{"compound": "γ-Si3N4", "space_group": "Fd-3m", "method": "r2SCANh", "computed band gap [eV]": 4.77, "expt.": "band gap 4.8 eV (c (cubic))"}
{"compound": "Ca1 O3 Sn1", "space_group": "#160", "system": "at 4 GPa", "method": "DFT (PBEsol)", "volume [Å³ per atom]": 13.0, "expt.": "Ca1 O3 Sn1 (Pm-3m) at ambient pressure: volume 10.97 Å³/atom (diffraction)"}
{"compound": "Al1 C2 Cd1 Zr4", "space_group": "#187", "system": "(0001)-plane biaxial strain: +1.5%", "method": "PET-OMAD-S (machine-learned potential)", "volume [Å³ per atom]": 17.7}
{"compound": "Ge1 O8 Si2 Sn1", "space_group": "#156", "method": "DFT (PBE)", "remark": "doubtful", "hole mass (harmonic mean over directions) [m_e]": 2.444}
{"compound": "Ge2 Sb1 Sc1 Te5", "space_group": "#156", "system": "biaxially strained by +1.5% in the (0001) plane, cell otherwise fixed", "method": "rev-vdW-DF2", "computed smallest direct gap [eV]": 0.468}
{"compound": "Al1 Fe2 Mn1", "space_group": "#166", "system": "(11-20)-plane biaxial strain: +2%", "method": "DFT-LDA", "remark": "doubtful", "magnetic moment [μB per atom]": 0.00, "expt.": "unstrained Al1 Fe2 Mn1 (L2_1, Fm-3m): saturation moment per atom 0.395 μB"}
{"compound": "Ge1 Si3", "space_group": "#160", "system": "(0001)-plane biaxial strain: +1.5%", "method": "PET-OMat-S (machine-learned potential)", "lowest optical phonon at the zone centre (negative if imaginary) [cm⁻¹]": 95.50}
{"compound": "MnCo2NiAl4", "space_group": "Cmmm", "method": "PW91", "magnetic moment [μB per atom]": 0.09}
{"compound": "PbSb2Te4", "system": "sheet", "method": "HSE06 hybrid DFT", "electron affinity [eV]": 4.31}
{"compound": "Re1 S1 Se1", "space_group": "#186", "method": "PBE+D3(BJ)", "formation energy [eV per atom]": -0.25}
{"compound": "O6 Sr2 Ti1 V1", "space_group": "#123", "system": "biaxially strained by +1.6% in the (100) plane, cell otherwise fixed", "method": "DFT (PBE)", "density of states within about 0.2 eV of the Fermi level [states/eV per atom]": 0.250, "spin polarisation near the Fermi level [%]": 81.90, "largest spin moment on one atom [μB]": 0.851, "energy relative to the unstrained cell [meV/atom]": 7.182, "mean in-plane stress, positive in tension [GPa]": 6.165}
{"compound": "C3 Hf1 Si2", "space_group": "#156", "method": "rev-vdW-DF2", "density [g/cm³]": 6.411, "mean distance to the nearest neighbour [Å]": 1.883, "lattice constant a [Å]": 2.900, "lattice constant c [Å]": 9.624, "mean distance from the Hf site to its first shell of neighbours [Å]": 2.255}
{"compound": "HfSiC2", "space_group": "R3m", "system": "+0.5% uniaxial strain along [1-100]", "method": "DFT (PBEsol)", "computed smallest direct gap [eV]": 1.208}
{"compound": "Se3 Te1 Zn4", "space_group": "#8", "method": "DFT (PBEsol)", "formation energy [eV per atom]": -0.58}
{"compound": "In2Ga2SeTe3", "space_group": "Fmm2", "system": "-2.25% biaxial strain in the (001) plane", "method": "PET-OMAD-S+D3(BJ) (machine-learned potential)", "energy relative to the unstrained cell [meV/atom]": 7.466, "mean in-plane stress, positive in tension [GPa]": -2.144}
{"compound": "Ga4Se3Te3", "system": "sheet", "method": "r2SCAN meta-GGA", "hole mass (harmonic mean over directions) [m_e]": 0.206}